Within PBEsol, BaCa in Pm-3m is found to have a D_calc of 2.976 g/cm^3, a mean nearest-neighbor separation of 4.006 angstrom, an a of 4.626 angstrom and a mean bond length between the Ba site and its 12 nearest neighbours of 4.213 angstrom. Within PBE, AlYP2 in P3m1, trigonal (remark: doubtful) is found to have an electron effective mass m* of 0.18 m0. Within PET-MAD-S 1.6 (machine-learned potential), BiHgK2F6 in Fm-3m, cubic is found to have a mean atomic volume of 21.3 Å3/atom. La4Mn3Sb8 in P-4m2 was studied in PBE, where its net magnetic moment μ equals 0.28 μB/atom. Al2ScP3 in P-6m2, hexagonal was studied in PBE, where its heat of formation equals -0.70 eV per atom. Ir3RuSi8 in C2/m, monoclinic (constrained to the RuCo3Si8 lattice) was studied in PBEsol, where its mean nearest-neighbor separation equals 2.320 angstrom and its mean bond length between the Ir site and its 8 nearest neighbours equals 2.343 angstrom. Within SCAN, ordered Si0.5Ge0.5 in P63/mmc, hexagonal is found to have a mean atomic volume of 17.7 Å3/atom. Within PBEsol, GeTiO3 in Amm2 is found to have a heat of formation of -2.28 eV per atom. ReV2NbS8 in P3m1, trigonal was studied in LDA (remark: doubtful), where its net magnetic moment μ equals 0.00 μB/atom. When unstrained Pb2SiSe4 (P21/c) is measured, the volume is 27.97 Å³/atom (diffraction). Pb2SiSe4 in P21/c, monoclinic ((001) biaxial strain, ε = -0.75%) was studied in GFN1-xTB (tight binding), where its mean atomic volume equals 25.2 Å3/atom. InSnCu4 in F-43m, cubic (at a pressure of 8 GPa) was studied in PBE (remark: doubtful), where its DOS within ~0.2 eV of E_F equals 0.234 states/eV per atom. Within HSEsol, HfTi3N4 in Pm-3m is found to have a calculated E_g of 0.00 eV. ordered In0.25Al0.75N in P3m1, trigonal ((0001) biaxial strain, ε = +1%) was studied in PET-MAD-S 1.6 (machine-learned potential), where its E_strain equals 2.748 meV per atom and its average in-plane stress (tensile positive) equals 3.720 GPa. Within PBEsol, Fe2Mn in P-3m1, trigonal ((0001) biaxial strain, ε = -1.5%) is found to have a DOS within ~0.2 eV of E_F of 1.526 states/eV per atom and an average Fermi velocity of 3.113 10⁵ m/s. Within PBE, Sr3Ta2SnO9 in P4/mmm is found to have a mean atomic volume of 13.8 Å3/atom. Within MACE-MPA-0 (machine-learned potential), Hf5N5O2 in C2/m, monoclinic (-1% [010] uniaxial strain) is found to have a mean atomic volume of 11.6 Å3/atom. A nanosheet of ordered GaSbS1.5Te1.5 (constrained to the Sc2Sb2S3Te3 lattice) was studied in HSEsol, where its calculated E_g (direct) equals 0.796 eV. Within HSE06@PBE, Hf5SiN8 in I-4 (at 4 GPa) is found to have a calculated E_g of 2.67 eV. Ni3PtSi4 in Pm (-1.2% uniaxial strain along [001]) was studied in r2SCAN, where its mean atomic volume equals 12.7 Å3/atom. Within PBE, ordered CdS0.5Se0.5 in P-4m2, tetragonal (-1% [100] uniaxial strain) is found to have a lattice constant c of 6.111 angstrom, a D_calc of 5.013 g/cm^3, a mean nearest-neighbor separation of 2.603 angstrom, a shortest Cd–neighbor distance in the first coordination shell of 2.580 angstrom, a distance from Cd to its farthest first-shell neighbor of 2.668 angstrom and a strain averaged over the two transverse directions of 0.343 %. RuOS in Pmn21, orthorhombic was studied in PBEsol, where its a equals 3.319 angstrom, its b equals 5.194 angstrom, its lattice constant c equals 4.155 angstrom, its D_calc equals 6.916 g/cm^3, its mean nearest-neighbor separation equals 1.869 angstrom and its shortest Ru–neighbor distance in the first coordination shell equals 2.142 angstrom. Within PBE, InCrLa4 in F-43m, cubic is found to have an a of 14.42 angstrom. Within LDA, a nanosheet of TiSSe (-1.2% in-plane biaxial strain) (remark: doubtful) is found to have a work function of 5.63 eV. NiCo4Si10 in C2/m, monoclinic (-2.4% [010] uniaxial strain) was studied in PBE, where its distance from Ni to its farthest first-shell neighbor equals 2.359 angstrom and its strain averaged over the two transverse directions equals 0.836 %. ScSbO4 in P-4m2, tetragonal was studied in MACE-MPA-0 (machine-learned potential), where its softest optical mode frequency at q = 0 (negative if unstable) equals -121.2 cm^-1. Ni3Au in R-3m, rhombohedral was studied in PBEsol, where its DOS within ~0.2 eV of E_F equals 1.491 states/eV per atom, its average Fermi velocity equals 2.336 10⁵ m/s, its spin polarization near the Fermi level equals -76.03 % and its maximum atom-resolved spin moment equals 0.722 Bohr magnetons. Within LAK, octalithium plumbate in R-3, rhombohedral is found to have a calculated E_g of 2.95 eV. LiAlNBr in R3m was studied in MACE-MPA-0 (machine-learned potential) (remark: doubtful: it includes the strain energy of another functional's geometry), where its heat of formation equals -0.34 eV per atom. FeMoCa2Si2 in P-4m2, tetragonal was studied in PBEsol, where its heat of formation equals -0.34 eV per atom. ordered Ta0.2Nb0.8N in C2/m, monoclinic (at a pressure of 15 GPa) was studied in r2SCAN, where its mean atomic volume equals 10.4 Å3/atom. Within r2SCAN, hexagonal tripotassium antimonide is found to have a softest optical mode frequency at q = 0 (negative if unstable) of 39.54 cm^-1. TiSiO4 in Pmma (on the lattice of SnSiO4) was studied in PBE (remark: doubtful), where its hole eff. mass (directional harmonic avg.) equals 1.400 m0.